First-principles data

When the (11-20) surface plane of trigonal Li2ZnSi3 (P3m1) (4.1 Å slab) is calculated with DFT (PBE) (remark: doubtful: the gap is so narrow that the bands may be crossed or inverted), the calculated min. direct gap is 0.199 eV.

Measurements on bulk GeO2 (rutile, P42/mnm) find a band gap of 4.68 eV. We ran revPBE on the (100) surface of rutile GeO2 (P42/mnm) (6.7 Å film) and found that its calculated min. direct gap is 2.278 eV.

When the (010) surface plane of orthorhombic ZrSiN2F2 (Fdd2) (4.9 Å slab) is calculated with DFT (PBEsol), the calculated min. direct gap is 2.655 eV.

Experiment gives CdSe0.8Te0.2 (alloy, P63mc) a band gap of 1.56 eV (film, optical absorption). We ran revPBE on the (100) surface plane of tetragonal ordered CdSe0.8Te0.2 (I-4m2) (6.7 Å slab) and found that its calculated min. direct gap is 1.416 eV.

We ran r2SCAN+D3(BJ) on YIn2GaN4 (Cm) and found that its calculated min. direct gap is 0.967 eV.

We ran HSE06@PBE on a 2D sheet of monoclinic ordered Hf0.5Zr0.5Se2 (C2/m) (1L) and found that its calculated min. direct gap is 1.248 eV.

We ran WC on the (100) surface of In2AlAs2Sb (Imm2) (8.5 Å film) and found that its calculated min. direct gap is 1.020 eV.

We ran HSE06@PBE on the (100) surface of CsAuO (Cmcm) (5.8 Å film) and found that its calculated min. direct gap is 2.303 eV.

When In0.5Al0.5P (zincblende random alloy, F-43m) is measured, the smallest direct gap is 2.6 eV (film, low-temperature optical absorption). We ran rSCAN on the (11-20) surface plane of trigonal ordered In0.5Al0.5P (P3m1) (8.0 Å slab) and found that its calculated min. direct gap is 2.182 eV.

When the (110) surface plane of zincblende Si0.5Ge0.5 (d_slab = 11.9 Å, hydrogen termination) is calculated with r2SCAN meta-GGA, the calculated min. direct gap is 1.257 eV.

In the lab, bulk Zn2NCl (Pna21) shows a band gap of 3.21 eV. When a 2D sheet of trigonal Zn2NCl (P3m1) (1L) is calculated with PBEsol+D3, the calculated min. direct gap is 0.511 eV.

When orthorhombic ordered Sn0.5Si0.5O2 (Cmmm) is calculated with HSE06 hybrid DFT, the calculated min. direct gap is 3.976 eV.